Computed values

SrCaF4 (space group #166) (+3% biaxial strain in the (0001) plane, other dimensions held) was studied in GW (G₀W₀@PBE), where its calculated minimum direct band gap equals 10.14 eV. titanium orthosilicate (TiSiO4) (space group #216) was studied in GGA-PBEsol, where its m_e* equals 3.62 m₀. Al2NP (space group #156) was studied in AM05, where its atomic volume equals 15 A^3/atom. Ca4Ag2PbBi (space group #166) was studied in GGA-PBE, where its heat of formation equals -0.6 eV atom⁻¹. Within TPSS, AgCu2In (space group #6) is found to have an electronic DOS in a window of about ±0.2 eV centered on the Fermi energy of 0.321 states/eV per atom. Pb2HgTe3 (space group Imm2) was studied in PET-OMat-S (machine-learned potential), where its isotropic shear modulus μ (Hill approximation) equals 10.59 GPa, its E_Hill equals 26.61 GPa, its VRH Poisson's ratio equals 0.256, its polycrystalline P-wave velocity equals 2.017 km s⁻¹, its S-wave velocity of the polycrystalline material equals 1.155 km s⁻¹ and its Θ_D (elastic) equals 117.0 K. Experiment gives TaB2 (P6/mmm) a volume of 8.90 Å³/atom (diffraction). Within CHGNet 0.3.0 (machine-learned potential), AlB2-type tantalum diboride (space group #191) is found to have an atomic volume of 9 A^3/atom. Within rigid-ion Morse (force field), Mg3ZnO4 (space group #65) (+0.5% uniaxial strain along [100]) is found to have a strain energy of 0.190 meV per atom and a σ_uniaxial (tensile > 0) of 1.288 GPa.